Calculated properties

| Crystal | Symmetry | System | Functional | Remark | Result | lab value |
|---|---|---|---|---|---|---|
| hexagonal PtCu | P-6m2 | - | DFT-PBEsol | - | intrinsic (phonon-limited) resistivity along the easy transport direction at 300 K 3.59 micro-ohm cm; ratio of the resistivity along the least conductive direction to that along the most conductive 1.93; Ziman resistivity ρ_e-ph at T = 77 K 0.72 micro-ohm cm; temperature coefficient of resistivity (TCR) due to electron-phonon scattering at 300 K 0.36 % per K; Drude scattering time τ at 300 K 23.5 fs; ħω_p (PBEsol) 6.98 eV | - |
| cubic BiPtS | P2_13 | - | DFT (r2SCAN) | - | theoretical band-gap energy 0.00 eV | - |
| PdPtP4 | P21/c | - | PBEsol, harmonic | - | lowest Γ-point optical phonon frequency (PBEsol, negative if imaginary) 124 cm⁻¹; highest zone-centre vibrational frequency in PBEsol neglecting LO–TO splitting 490 cm⁻¹; lowest cell-doubling zone-boundary phonon frequency from PBEsol (imaginary frequencies given as negative) 84 cm⁻¹; PBEsol frequency of the most unstable phonon mode (negative, or 0 if no mode is unstable) 0 cm⁻¹; upper edge of the PBEsol phonon spectrum 507 cm⁻¹; average phonon frequency (PBEsol) 293 cm⁻¹ | - |
| tetragonal LuPd2Au | P4/mmm | - | DFT (r2SCAN) | - | volume 17.2 Å³/atom | - |
| B1 silver bromide | - | - | DFT (r2SCAN) | - | optical permittivity ε_opt 5.23; lowest optic-mode frequency ω_opt,min 83 cm⁻¹; max. Gamma-point phonon frequency (incl. LO/TO splitting) 127 cm⁻¹; frequency ω for in-phase motion of silver and its periodic copies 65 cm⁻¹ | electronic permittivity = 4.65 (optical dielectric constant) |
| trigonal GeSb4Te4 | P-3m1 | - | r²SCAN+rVV10 | - | quasi-static Q_LSPR (−ε_1/ε_2) at 633 nm 0.36; reflectivity at 633 nm 73 %; light transmittance τ_v of a layer of thickness 10 nm under daylight illumination 8 %; ΔR between polarizations at 633 nm 2 points; mean imaginary relative permittivity ε″ due to interband transitions in the 800–2500 nm range 48.0; ⟨σ_abs⟩/V over the 700–1350 nm band for a small sphere in H₂O 1.6 μm² per μm³ | - |
| tetragonal Ba3Sn2O7 | I4/mmm | - | DFT (r2SCAN) | - | net magnetization 0.00 μ_B/atom | - |
| rhombohedral B3AsSe6 | R-3 | - | DFT (r2SCAN) | - | net magnetization 0.00 μ_B/atom | - |
| tetragonal barium aluminate | I-4 | - | DFT (r2SCAN) | - | maximum thickness-mode coupling k_t² for longitudinal bulk acoustic waves 3.2 %; largest e_33 over all crystal orientations 0.49 C m⁻²; maximum e31,f 0.80 C m⁻²; maximum piezoelectric energy-harvesting FOM (e31,f)²/(ε_0ε_r) 7.3 GPa; hydrostatic piezoelectric coefficient d_h 0.0 pC/N; maximum thickness-shear electromechanical coupling coefficient k² 10.5 % | - |
| orthorhombic Cs2SnI2Cl2 | Fmm2 | - | r²SCAN+rVV10 | - | formation enthalpy -1.60 eV per atom | - |
| cubic Na4Al3Si3O12I | P-43n | - | hybrid DFT (HSE06) | - | theoretical band-gap energy 5.47 eV | - |
| rhombohedral (NO)(BrF6) | R3 | - | hybrid DFT (HSE06) | - | theoretical band-gap energy 3.45 eV | - |
| RhIrBeB2 | P4/nmm | - | DFT (r2SCAN) | - | net magnetization 0.00 μ_B/atom | - |
| monoclinic AlTh2TaO8 | P2 | - | an independent-particle absorption spectrum (r²SCAN, shifted to HSE06's gap) | by direct transitions alone, 0.09 eV above the indirect gap | optical absorption edge taken at α = 1 μm⁻¹ 5.65 eV | - |
| tetragonal lanthanum oxyiodide | P4/nmm | - | hybrid DFT (HSE06) | - | theoretical direct band gap 4.56 eV | band gap = 4.82 eV (powder, diffuse reflectance) |
| orthorhombic Mg2IrH3 | Cmmm | - | DFT (r2SCAN) | - | density ρ 6.07 g/cm^3; cohesion energy 3.32 eV per atom; N(E_F) 0.139 per eV per atom | - |
| orthorhombic KSrP | Pnma | - | DFT (r2SCAN) | - | formation enthalpy -0.92 eV per atom | - |
| orthorhombic MgCuGa2 | Cmcm | - | DFT (r2SCAN) | - | net magnetization 0.00 μ_B/atom | - |
| cubic Cs2KSb | F-43m | - | DFT (r2SCAN) | - | formation enthalpy -0.54 eV per atom | - |
| orthorhombic CsAuS | Cmcm | carriers: holes | a thermal average over PBEsol's bands (fitted to HSE06's, with spin-orbit coupling) | - | hole transport effective mass m*_σ from HSE06 bands 1.095 m_e | - |
| Sn3Sb2Te3 | Amm2 | - | DFT (r2SCAN) | - | formation enthalpy -0.16 eV per atom | - |
| monoclinic V5Te4 | C2/m | - | DFT (r2SCAN) | - | formation enthalpy -0.54 eV per atom | - |
| Cs2AcIO6 | Fm-3m | - | hybrid DFT (HSE06) | - | net magnetization 0.00 μ_B/atom | - |
| monoclinic Na2CaPbO4 | P2/m | temperature: 300 | Boltzmann equation in PET-MAD (on a structure that the potential relaxed and DFT didn't) | - | Λ at κ_cum/κ_L = 0.5 (MLP-based phonon BTE, 300 K) 19.1 nm | - |